At the DFT-PBEsol level, ilmenite-type ZnSiO3 [R-3] shows a C33 of 310.4 GPa, a C44 of 27.31 GPa and a νH of 0.350.

In the lab, Be (P63/mmc) shows a C33 of 336.4 GPa (hcp, single crystal) and a C44 of 170.6 GPa (hcp, single crystal, 298 K). According to DFT-PBEsol, Be (beryllium) [P6₃/mmc, hexagonal] has a C33 of 381.5 GPa, a C44 of 166.2 GPa, a free-carrier plasma energy averaged over all directions of 5.606 eV, a bare in-plane plasma frequency ωp,ab of 5.995 eV, an ωp ∥ c of 4.731 eV and a direction-averaged ρλ of 19.73 10⁻¹⁶ Ω m².

As measured, SnO2 (P42/mnm) has a C33 of 449.6 GPa (single crystal), a C44 of 103 GPa (single crystal, ultrasonic pulse superposition) and a Poisson's ratio of 0.291 (polycrystal, 293 K). At the DFT-PBEsol level, cassiterite (tin(IV) oxide) shows a C33 of 405.9 GPa, a C44 of 89.66 GPa and a νH of 0.301.

According to DFT-PBEsol, MgZn₂O₃ [P3m1, trigonal] (+1.5% uniaxial strain along [0001]) has a C33 of 231.7 GPa, a C44 of 33.93 GPa, a total energy per atom referenced to zero strain of 1.197 meV atom⁻¹, a uniaxial stress (tension positive) of 2.697 GPa, a νH of 0.359 and a longitudinal wave speed cL in a polycrystal of 6.317 km/s.

According to DFT-PBEsol, TaNb₂C₃ [P-3m1, trigonal] has a C33 of 561.0 GPa, a C44 of 260.2 GPa, a free-carrier plasma energy averaged over all directions of 7.177 eV, a bare in-plane plasma frequency ωp,ab of 7.198 eV, an ωp ∥ c of 7.136 eV and a direction-averaged ρλ of 7.817 10⁻¹⁶ Ω m².

According to DFT-PBEsol, AgAl [P-3m1, trigonal] has a C33 of 175.3 GPa, a C44 of 21.39 GPa, a νH of 0.378, a longitudinal wave speed cL in a polycrystal of 4.468 km/s, a transverse wave speed cT in a polycrystalline solid of 1.980 km/s and a Debye temperature derived from elastic moduli of 262.3 K.

According to DFT-PBEsol, InGaN₂ [R3m, rhombohedral] (-0.5% uniaxial strain along [0001]) has a C33 of 319.2 GPa, a C44 of 59.34 GPa, a total energy per atom referenced to zero strain of 0.354 meV atom⁻¹, a uniaxial stress (tension positive) of -1.385 GPa, a νH of 0.307 and a longitudinal wave speed cL in a polycrystal of 6.147 km/s.

At the DFT-PBEsol level, CuAu-ordered Ga₂PAs (-2% biaxial strain in the (001) plane) shows a C33 of 138.3 GPa, a C44 of 60.58 GPa, a total energy per atom referenced to zero strain of 7.694 meV atom⁻¹, an average in-plane normal stress (+ tensile, − compressive) of -2.750 GPa, a νH of 0.262 and a longitudinal wave speed cL in a polycrystal of 5.535 km/s.

At the DFT-PBEsol level, ScInAl2N4 [P4mm] shows a C33 of 346.4 GPa, a C44 of 169.2 GPa, a νH of 0.218, a longitudinal wave speed cL in a polycrystal of 8.573 km/s, a transverse wave speed cT in a polycrystalline solid of 5.150 km/s and a Debye temperature derived from elastic moduli of 780.0 K.

At the DFT-PBEsol level, cristobalite-type boron orthophosphate shows a C33 of 160.1 GPa, a C44 of 62.11 GPa, a νH of 0.110, a longitudinal wave speed cL in a polycrystal of 7.042 km/s, a transverse wave speed cT in a polycrystalline solid of 4.660 km/s and a Debye temperature derived from elastic moduli of 689.9 K.

According to DFT-PBEsol, TiRuNiSi2 [I-4m2] has a C33 of 341.3 GPa, a C44 of 61.27 GPa, a νH of 0.326, a longitudinal wave speed cL in a polycrystal of 6.753 km/s, a transverse wave speed cT in a polycrystalline solid of 3.433 km/s and a Debye temperature derived from elastic moduli of 478.7 K.

According to DFT-PBEsol, GeSi3 [P3m1] has a C33 of 201.2 GPa, a C44 of 46.16 GPa, a νH of 0.224, a Vickers hardness (empirical model) of 8.914 GPa, a longitudinal wave speed cL in a polycrystal of 7.246 km/s and a transverse wave speed cT in a polycrystalline solid of 4.320 km/s.

At the DFT-PBEsol level, ZrVN [P4/nmm] shows a C33 of 444.9 GPa, a C44 of 126.8 GPa, a free-carrier plasma energy averaged over all directions of 4.967 eV, a bare in-plane plasma frequency ωp,ab of 4.996 eV, an ωp ∥ c of 4.908 eV and a direction-averaged ρλ of 11.47 10⁻¹⁶ Ω m².

According to DFT-PBEsol, Sc₂GaN₃ [I4/mmm, tetragonal] (-4.5% uniaxial strain along [001]) has a C33 of 556.8 GPa, a C44 of 154.9 GPa, a total energy per atom referenced to zero strain of 23.64 meV atom⁻¹, a uniaxial stress (tension positive) of -16.46 GPa, a νH of 0.229 and a longitudinal wave speed cL in a polycrystal of 8.866 km/s.

According to DFT-PBE, epsilon-hafnium(II) hydride has a C33 of 176.8 GPa, a C44 of 44.62 GPa, a νH of 0.390, a longitudinal wave speed cL in a polycrystal of 4.118 km/s, a transverse wave speed cT in a polycrystalline solid of 1.752 km/s and a Debye temperature derived from elastic moduli of 286.7 K.

At the DFT-PBEsol level, B₃N₂P [I-4m2, tetragonal] shows a C33 of 567.7 GPa, a C44 of 293.0 GPa, a νH of 0.147, a Vickers hardness (empirical model) of 38.18 GPa, a longitudinal wave speed cL in a polycrystal of 13.55 km/s and a transverse wave speed cT in a polycrystalline solid of 8.713 km/s.

At the DFT-PBEsol level, HgMgSe₂ [R3m, rhombohedral] shows a C33 of 72.01 GPa, a C44 of 12.26 GPa, a νH of 0.367, a longitudinal wave speed cL in a polycrystal of 3.431 km/s, a transverse wave speed cT in a polycrystalline solid of 1.574 km/s and a Debye temperature derived from elastic moduli of 174.8 K.

According to DFT-PBEsol, InBPSb [P3m1] has a C33 of 205.6 GPa, a C44 of 33.82 GPa, a νH of 0.245, a Vickers hardness (empirical model) of 7.165 GPa, a longitudinal wave speed cL in a polycrystal of 5.112 km/s and a transverse wave speed cT in a polycrystalline solid of 2.969 km/s.

According to DFT-PBEsol, Ta₂VCN₂ [P3m1, trigonal] has a C33 of 836.4 GPa, a C44 of 189.3 GPa, a free-carrier plasma energy averaged over all directions of 3.687 eV, a bare in-plane plasma frequency ωp,ab of 4.433 eV, an ωp ∥ c of 1.215 eV and a direction-averaged ρλ of 12.84 10⁻¹⁶ Ω m².

At the DFT-r2SCAN level, Ti₃Ta₃Al₂ [R32, rhombohedral] shows a C33 of 192.1 GPa, a C44 of 67.46 GPa, a νH of 0.340, a longitudinal wave speed cL in a polycrystal of 4.895 km/s, a transverse wave speed cT in a polycrystalline solid of 2.410 km/s and a Debye temperature derived from elastic moduli of 313.7 K.

According to DFT-PBEsol, O3-NaRhO2 [R-3m] (+3% biaxial strain in the (0001) plane) has a C33 of 141.5 GPa, a C44 of 52.45 GPa, a total energy per atom referenced to zero strain of 17.70 meV atom⁻¹, an average in-plane normal stress (+ tensile, − compressive) of 8.827 GPa, a νH of 0.235 and a longitudinal wave speed cL in a polycrystal of 5.870 km/s.

At the DFT-PBEsol level, Pt₅GaP [P4/mmm, tetragonal] shows a C33 of 367.9 GPa, a C44 of 69.09 GPa, a νH of 0.359, a longitudinal wave speed cL in a polycrystal of 4.510 km/s, a transverse wave speed cT in a polycrystalline solid of 2.117 km/s and a Debye temperature derived from elastic moduli of 288.5 K.

At the DFT-PBEsol level, Zr2TaHfN4 [P-6m2] shows a C33 of 568.5 GPa, a C44 of 140.1 GPa, a νH of 0.252, a longitudinal wave speed cL in a polycrystal of 6.878 km/s, a transverse wave speed cT in a polycrystalline solid of 3.959 km/s and a Debye temperature derived from elastic moduli of 583.3 K.

According to DFT-PBEsol, Zn2STe [P3m1] has a C33 of 121.1 GPa, a C44 of 21.67 GPa, a νH of 0.308, a longitudinal wave speed cL in a polycrystal of 4.323 km/s, a transverse wave speed cT in a polycrystalline solid of 2.277 km/s and a Debye temperature derived from elastic moduli of 264.9 K.